Calculated properties

Compound  Functional  Cell volume per atom [Å³/atom]  experimental value
chalcopyrite copper gallium selenide  r2SCAN+D4  21.5  volume 21.76 Å³/atom (293 K, diffraction)